Calculated properties

| crystal | symmetry | case | theory | remark | result | expt. |
|---|---|---|---|---|---|---|
| SnAt₂ | - | two-dimensional structure, 180°-twisted bilayer, At-on-Sn stacking | r2SCAN+rVV10 | - | ionization energy 5.48 eV | - |
| WPtRhCo | Pma2 | 2 + 2 superlattice | GGA-PBEsol | - | net moment 0.16 μB/atom | - |
| Ba2HFI2 | P21/m | 2 + 2 superlattice | GGA-PBEsol | - | calculated band gap 3.24 eV | - |
| tetragonal Sn₄CoOs | I422 | - | SevenNet-0 (machine-learned potential) | - | volume 19.6 Å³/atom | - |
| Gd2BiO2 | I4/mmm | - | SOGGA | doubtful: it includes the strain energy of another functional's geometry | energy of formation -2.71 eV/atom | - |
| triclinic PtNiCo₂Hf₄ | P1̄ | (2+2) SL | MACE-MPA-0 (machine-learned potential) | - | shear modulus (Hill average) 44.62 GPa; Young's modulus (Hill average) 121.5 GPa; Poisson's ratio (Hill average) 0.362; longitudinal speed of sound in a polycrystal 3.922 km/s; transverse speed of sound in a polycrystal 1.824 km/s; elastic Debye temperature 238.8 K | - |
| orthorhombic PtNiGe₄ | P2₁2₁2 | (2+2) SL | r2SCAN+rVV10 | - | density of states within about 0.4 eV of the Fermi level 0.355 states/eV per atom | - |
| orthorhombic RhPtV₁₀ | Pmma | (2+2) SL | r²SCAN | - | density 8.408 g/cm³; mean distance to the nearest neighbour 2.556 Å; lattice constant a 4.215 Å; lattice constant b 4.202 Å; lattice constant c 18.01 Å; mean distance from Rh to its 8 nearest neighbours 2.592 Å | - |
| Ag2BiSb | Pmma | 1 + 1 superlattice | PET-OMAD-S (machine-learned potential) | doubtful: it relaxed to a cell whose proportions differ from the given one's by over 8% | energy of formation 0.06 eV/atom | - |
| monoclinic AgCuC₄N₆ | C2/m | (1+1) SL | r2SCAN+D3(BJ) | doubtful: two programs disagree under rev-vdW-DF2 | volume 13.1 Å³/atom | - |
| orthorhombic InScN₂ | Cmmm | (1+1) SL | GGA-PBEsol | - | volume 15.5 Å³/atom | - |
| trigonal Sn₂Ti₃Zr₃ | P3̄m1 | (2+2) SL | r²SCAN | - | density 6.742 g/cm³; mean distance to the nearest neighbour 2.973 Å; lattice constant a 6.121 Å; lattice constant c 9.939 Å; mean distance from Ti to its 12 nearest neighbours 3.017 Å; mean distance from Zr to its 12 nearest neighbours 3.091 Å | - |
| tetragonal HgBeSiGeAs₄ | I4̄ | (3+3) SL | HSE06 | - | volume 21.8 Å³/atom | - |
| monoclinic SnRh₂SiS₂ | P2₁ | (2+2) SL | GGA-PBEsol | - | volume 16.8 Å³/atom | - |
| MnVFeSi | F-43m | 1 + 1 superlattice | GGA-PBEsol | not the ground state | density 6.868 g/cm³; mean distance to the nearest neighbour 2.461 Å; lattice constant a 5.683 Å; mean distance from Mn to its 8 nearest neighbours 2.461 Å; mean distance from Fe to its 8 nearest neighbours 2.461 Å | - |
| rhombohedral Ru₃VNbGe₂ | R3m | (1+1) SL | TM | - | density of states within about 0.4 eV of the Fermi level 0.191 states/eV per atom | - |
| orthorhombic InNb₄Ti | Amm2 | - | v2-sregTM | - | density of states within about 0.4 eV of the Fermi level 1.119 states/eV per atom | - |
| tetragonal Al₂Ni₄Ru₂C | P4/mmm | - | PET-OMat-S (machine-learned potential) | - | shear modulus (Hill average) 84.93 GPa; Young's modulus (Hill average) 221.8 GPa; elastic constant C11 326.6 GPa; elastic constant C12 105.8 GPa; elastic constant C13 155.2 GPa; elastic constant C33 235.4 GPa | - |
| LaYTa2O8 | Cm | 2 + 2 superlattice | SevenNet-l3i5 (machine-learned potential) | - | volume 13.8 Å³/atom | - |
| hexagonal NiPtCo₄ | P6/mmm | - | GGA-PBEsol | - | lattice constant a 3.979 Å; lattice constant c 4.974 Å; density 11.92 g/cm³; mean distance to the nearest neighbour 2.360 Å; mean distance from Co to its 11 nearest neighbours 2.504 Å | - |
| orthorhombic Pt₃Zr₂Hf | Immm | - | PET-MAD-S 1.6 (machine-learned potential) | - | elastic Debye temperature 255.7 K | - |
| Cu2AlGaO4 | P2/m | 1 + 1 superlattice | GGA-PBEsol | - | volume 10.4 Å³/atom | - |
| monoclinic BiPdCs₂Sb | C2/m | (2+2) SL | HSE06 | - | energy of formation -0.57 eV/atom | - |
| Co3Ru3Al5Ge | Cmmm | 2 + 2 superlattice | MACE-MPA-0 (machine-learned potential) | - | energy of formation -0.58 eV/atom | - |
| trigonal Zn₂CdSb₂ | P3̄m1 | - | LDA | doubtful: it includes the strain energy of another functional's geometry | energy of formation 0.07 eV/atom | - |
| trigonal BiIn₄ | P3̄m1 | - | rSCAN | doubtful: it includes the strain energy of another functional's geometry | energy of formation 0.05 eV/atom | - |
| orthorhombic CdHf₂C | Cmcm | - | GGA-PBEsol | - | energy of formation -0.64 eV/atom | - |
| ZrTiSe4 | P2/m | - | LDA | - | density of states within about 0.4 eV of the Fermi level 0.315 states/eV per atom | - |
| Pt2Mo-type MoNi2 | Immm | - | mBEEF | - | density of states within about 0.4 eV of the Fermi level 0.660 states/eV per atom | - |
| tetragonal AlNb | P4/mmm | - | RPA@r2SCAN | - | energy of formation -0.32 eV/atom | - |
| cubic Mn (manganese) | Im3̄m | - | GGA-PBEsol | - | volume 10.4 Å³/atom | Mn (I-43m): volume 12.20 Å³/atom (diffraction) |
| KAu2As | I-42d | - | GGA-PBEsol | - | hole mass (harmonic mean over directions) 0.179 m_e | - |